Computed values

When BaFe2(P2O7)2 (space group P-1) is calculated with r²SCAN+U, the volume is 13.5 Å³/atom. In experiments on it, the volume is 13.36 Å³/atom (295 K, diffraction). When CsBiO2 (space group #15) is calculated with r²SCAN+rVV10, the volume is 23.4 Å³/atom. We ran r²SCAN+U on Gd2Ni2O5 (space group #123) and found that its volume is 11.5 Å³/atom. When BaZnGe (space group #194) is calculated with r2SCAN, the volume is 27.6 Å³/atom. Experiment gives it a volume of 27.68 Å³/atom (diffraction). We ran r²SCAN+rVV10 on MgGeP2 (space group #122) and found that its volume is 21.9 Å³/atom. We ran r2SCAN on YbPdIn (space group P-62m) and found that its volume is 21.9 Å³/atom. We ran r²SCAN+rVV10 on SrPaCl6 (space group R-3) and found that its volume is 30.6 Å³/atom. We ran HSEsol on ZnAlAsS (space group #160) and found that its volume is 20.9 Å³/atom. When LaHf3N4 (space group #166) is calculated with r2SCAN, the volume is 12.9 Å³/atom. We ran r2SCAN on Co4InGe3 (space group #146) and found that its volume is 13.2 Å³/atom. When ScInTe3 (space group Cmc21) is calculated with r²SCAN+rVV10, the volume is 33.0 Å³/atom. We ran r2SCAN on Fe8Co2Ga (space group C2/m) and found that its volume is 11.8 Å³/atom. When Ta2BC (space group #63) is calculated with r2SCAN, the volume is 11.3 Å³/atom. When Cr3P (space group #82) is calculated with r2SCAN, the volume is 12.9 Å³/atom. We ran r2SCAN on CrCo6Ga5 (space group #65) and found that its volume is 11.7 Å³/atom. When LaThSi3 (space group #63) is calculated with r2SCAN, the volume is 22.6 Å³/atom. We ran r2SCAN on ilmenite-type CuVO3 (space group R-3) and found that its volume is 9.9 Å³/atom. When Gd2CdSe4 (space group Fd-3m) is calculated with r2SCAN, the volume is 29.5 Å³/atom. We ran r2SCAN on tetragonal BaCu2S2 and found that its volume is 19.1 Å³/atom. In the lab, BaCu2S2 (Pnma) shows a volume of 19.51 Å³/atom (diffraction). We ran r2SCAN on rock-salt YbAs and found that its volume is 24.1 Å³/atom. Experimentally, it has a volume of 23.12 Å³/atom (diffraction). We ran r2SCAN on delafossite CuAlO2 (space group #166) and found that its volume is 9.9 Å³/atom. Experiment gives it a volume of 10.04 Å³/atom (diffraction). When LiMn4N4 (space group #87) is calculated with r2SCAN, the volume is 10.4 Å³/atom. When BaCuP (space group #194) is calculated with r2SCAN, the volume is 23.3 Å³/atom. We ran r2SCAN on Sr3SbBr3 (space group #221) and found that its volume is 38.0 Å³/atom. When La2Co2Ag (space group P4/mbm) is calculated with r2SCAN, the volume is 22.5 Å³/atom. We ran r2SCAN on HfV2Ga4 (space group I4/mmm) and found that its volume is 15.3 Å³/atom. When SrGa4Se7 (space group Pmn21) is calculated with HSE06, the volume is 27.6 Å³/atom. When Sc2SnSe (space group #166) is calculated with r2SCAN, the volume is 23.0 Å³/atom. When AgAsO2 (space group #4) is calculated with r2SCAN, the volume is 16.4 Å³/atom. We ran r2SCAN on NbVSnC (space group #164) (without spin polarization) and found that its volume is 14.7 Å³/atom. We ran r2SCAN on ordered Mg0.125Zn0.875O (space group #8) and found that its volume is 11.8 Å³/atom. We ran r2SCAN on Mn3B2 (space group #127) and found that its volume is 8.8 Å³/atom.